Computed values

When GeSi6C [R3m, rhombohedral] (uniaxial strain ε = +0.8% along [1-100]) is calculated with PET-OMat-S (machine-learned potential), the V/N is 18.4 Å^3/atom.
We ran HSE06 on PtPdRhZr [Pmmm, orthorhombic] and found that its V/N is 15.6 Å^3/atom.
We ran PET-OMat-S (machine-learned potential) on ZnCd3Te3S [Pmm2, orthorhombic] and found that its V/N is 31.7 Å^3/atom.
We ran HSE06 on LaAuGa6 [P4/mmm] and found that its V/N is 19.9 Å^3/atom.
We ran PBEsol on TiNbMoCu [F-43m] (-0.5% biaxial strain in the (001) plane) and found that its V/N is 15.1 Å^3/atom.
We ran MS1 on PbCd3Se2S2 [C2] and found that its V/N is 29.6 Å^3/atom.
We ran r2SCAN+D3(BJ) on PoSe2 [C2/m, monoclinic] and found that its V/N is 29.5 Å^3/atom.
When Zn4MgSeTe4 [R3m, rhombohedral] is calculated with WC, the V/N is 27.8 Å^3/atom.
We ran MS1 on Cd4SSe2Te [R3m, rhombohedral] and found that its V/N is 29.7 Å^3/atom.
We ran HSE06 on SnZnCu2Se3Te [Cm, monoclinic] ((001)-plane biaxial strain: -2.4%) and found that its V/N is 24.3 Å^3/atom.
When Sn7In [I-42m, tetragonal] is calculated with r²SCAN, the V/N is 27.6 Å^3/atom.
We ran HSE06 on Pb2KRbS3 [Cm, monoclinic] and found that its V/N is 34.1 Å^3/atom.
When Sr2CrNbO6 [C2/m] is calculated with HSE06 (remark: not the ground state), the V/N is 12.2 Å^3/atom.
We ran SevenNet-l3i5 (machine-learned potential) on cubic Cu3N and found that its V/N is 13.9 Å^3/atom. As measured, Cu3N (Pm-3m) has a volume of 13.87 Å³/atom (diffraction).
We ran r²SCAN on Sn6Si3Ge [R3m, rhombohedral] (uniaxial strain ε = +0.5% along [11-20]) and found that its V/N is 29.1 Å^3/atom.
When SnZrHf [I4mm, tetragonal] is calculated with r²SCAN, the V/N is 22.1 Å^3/atom.
We ran mBEEF on Ni2W [Cmcm, orthorhombic] and found that its V/N is 11.9 Å^3/atom.
We ran MS1 on AuNbHf2 [P4/mmm, tetragonal] and found that its V/N is 19.0 Å^3/atom.
When Ti3S5Se [P3m1, trigonal] is calculated with r2SCAN+D3(BJ), the V/N is 19.6 Å^3/atom.
We ran rev-vdW-DF2 on In3PBi2 [P3m1] and found that its V/N is 34.5 Å^3/atom.
When MoW4 [Fmmm, orthorhombic] (uniaxial strain ε = +0.8% along [010]) is calculated with HSE06, the V/N is 15.8 Å^3/atom.
We ran r²SCAN on Ta3P5 [Cmcm, orthorhombic] (remark: doubtful: this method may have relaxed the cell to another structure than the given one) and found that its V/N is 18.9 Å^3/atom.
We ran HSE06 on PdPt2Sb2 [R-3m] (+2% uniaxial strain along [1-100]) and found that its V/N is 19.8 Å^3/atom.
We ran r²SCAN on PdRb2F5 [P4/mmm, tetragonal] ((100)-plane biaxial strain: -2.4%) and found that its V/N is 18.6 Å^3/atom.